First-principles data

crystal; symmetry; system; functional; remark; result; expt.
Cd5SSe4; I-4; -; HSE06 hybrid DFT; -; calculated smallest direct gap 1.613 eV; -
CdN₆; C2; ε_[100] = -1.2%, uniaxial; DFT-LDA; -; "energy relative to the unstrained cell 0.248 meV/atom; uniaxial stress, positive in tension -0.527 GPa"; -
NaAgTe; P6₃/mmc; -; HSE06 hybrid DFT; -; calculated smallest direct gap 1.148 eV; -
β-ZrSi; -; -; HISS; -; density of states within about 0.2 eV of the Fermi level 0.204 states/eV per atom; -
Ti₂Ni; I4/mmm; +1.2% (001) biaxial strain; PET-OMAD-S (machine-learned potential); -; lowest optical phonon at the zone centre (negative if imaginary) 179.5 cm⁻¹; -
Mg4PtCu; I422; -; DFT-LDA; -; lowest optical phonon at the zone centre (negative if imaginary) 136.3 cm⁻¹; -
Sc₄Fe₃Ru; Im3̄m; -; HSE06 hybrid DFT; doubtful: the cell isn't fully relaxed; calculated band gap 0.00 eV; -
La₂Lu₄CuAg; I4mm; -; DFT (PBEsol); -; "density of states within about 0.4 eV of the Fermi level 1.285 states/eV per atom; shear modulus (Hill average) 22.76 GPa; Young's modulus (Hill average) 59.29 GPa; highest zone-centre vibration of the computed cell 123.4 cm⁻¹; energy of mixing from LaLu2Cu and LaLu2Ag in the P4mm structure 10.99 meV/atom; Poisson's ratio (Hill average) 0.303"; -
LiCa₂NSe; P4/mmm; -; PET-MAD-S 1.6+D3(BJ) (machine-learned potential); -; lowest optical phonon at the zone centre (negative if imaginary) 116.2 cm⁻¹; -
Al5P4As; Imm2; at 8 GPa; r2SCAN meta-GGA; -; volume 19.4 Å³/atom; -
HfPt₂O₆; P3̄1m; -; DFT (PBEsol); -; "elastic constant C33 217.8 GPa; elastic constant C44 140.2 GPa; Poisson's ratio (Hill average) 0.317; longitudinal speed of sound in a polycrystal 5.704 km/s; transverse speed of sound in a polycrystal 2.951 km/s; elastic Debye temperature 439.2 K"; -
HfZrAg; P4/nmm; -; BLYP; -; density of states within about 0.2 eV of the Fermi level 1.046 states/eV per atom; -
C₂MgN₂S₂; P2₁/c; -; HSE06+D3(BJ); without LO-TO splitting; highest zone-center phonon 2233 cm-1; -
YZrN₂; P4/mmm; -; HSE06 hybrid DFT; -; calculated band gap 0.00 eV; -
Nb₆Mn₄AgPd; I4/mmm; -; SevenNet-0 (machine-learned potential); -; "transverse speed of sound in a polycrystal 2.398 km/s; elastic Debye temperature 321.9 K"; -
Ni₃Zn₂Al; Cmmm; -; SOGGA; -; formation energy -0.41 eV/atom; -
TaAgPtNi; I-4m2; -; r2SCAN meta-GGA; -; "density 15.18 g/cm³; mean distance to the nearest neighbour 2.700 Å; lattice constant a 3.819 Å; lattice constant c 8.139 Å; mean distance from the Ag site to its 12 nearest neighbours 2.760 Å"; -
Li₂SnN₂; P3̄m1; -; DFT-LDA; -; volume 9.7 Å³/atom; -
In₂AlAs₂Sb; Cm; -; DFT (PBEsol); -; volume 28.2 Å³/atom; -
CaCsSCl; R3m; -; DFT-LDA; doubtful; hole mass (harmonic mean over directions) 1.560 m_e; -
ScNiAs; F4̄3m; -; HSE06 hybrid DFT; -; formation energy -1.18 eV/atom; -
Ba2IrO4; I4/mmm; -1.5% uniaxial strain along [110]; MACE-MPA-0 (machine-learned potential); without LO-TO splitting; highest zone-center phonon 504 cm-1; -
In₂Al₃N₃P₂; R3m; -; DFT (PBEsol); -; lowest optical phonon at the zone centre (negative if imaginary) 44.03 cm⁻¹; -
Ba₂HFCl₂; P4̄m2; -; optB88-vdW; -; formation energy -2.89 eV/atom; -
Na₃Ag₃Sb₂; R3̄m; ε_[0001] = +2%, uniaxial; rev-vdW-DF2; -; calculated band gap 0.25 eV; -
Hf₂Zr₂C; P4/mmm; -; HSE06 hybrid DFT; doubtful: it includes the strain energy of another functional's geometry; formation energy -0.27 eV/atom; -
BaC₂; C2/c; lattice parameters set to SrC₂ values; sX-LDA; -; calculated smallest direct gap 2.247 eV; -
V₂AlC; R3m; -; r2SCAN meta-GGA; -; resistivity at 300 K 19.3 μΩ cm; V2AlC (P63/mmc): resistivity = 25 μΩ cm (300 K)
InAl3Ga3P4Sb3; Cm; -3% biaxial strain in the (001) plane; HSE06 hybrid DFT; without LO-TO splitting; highest zone-center phonon 455 cm-1; -
Tl3VSe4; I-43m; +4.5% biaxial strain in the (111) plane, other dimensions held; HISS; -; calculated band gap 2.63 eV; -
Cu₄S₃O; I4̄2m; at a pressure of 2.5 GPa; r2SCAN meta-GGA; -; volume 15.3 Å³/atom; -
BaIrGe; P4/nmm; -1.5% (001) biaxial strain; DFT (PBEsol); -; "density of states within about 0.2 eV of the Fermi level 0.758 states/eV per atom; energy relative to the unstrained cell 4.741 meV/atom; mean in-plane stress, positive in tension -1.794 GPa"; -